Simulation summary

Within HSE06, the (110) surface of fergusonite LuNbO4 (C2/c) (4.7 Å film) is found to have a computed bandgap of 5.6 eV.
Within HSE06, MnCo5Zn2(100) (I4/mmm, no. 139) (6.0 Å thick film) is found to have a computed bandgap of 0.0 eV.
Within HSE06, Bi2Te2Se(010) (P21/m, no. 11) (4.3 Å thick film) is found to have a computed bandgap of 1.1 eV. As measured, bulk Bi2Te2Se (kawazulite, rhombohedral tetradymite-type, R-3m) has a band gap of 0.3 eV (single crystal, 295 K, infrared reflectance with Kramers-Kronig analysis).
Within PBE0, Rb2LiSb (Cmcm, no. 63) is found to have a computed bandgap of 1.9 eV.
Within SOGGA, Pt8Si (I4/mmm, no. 139) is found to have a computed bandgap of 0.0 eV.
Within HSE06, a (010) film of Ag5Cu (about 8 Å thick ({11-20} on the underlying hexagonal axes), with Cd for the outermost Ag) is found to have a computed bandgap of 0.0 eV.
YScRuAg (P4mm, no. 99) was studied in optB88-vdW, where its computed bandgap equals 0.0 eV.
Within r2SCAN, BaSr3O8 (Fmmm, no. 69) is found to have a computed bandgap of 2.6 eV.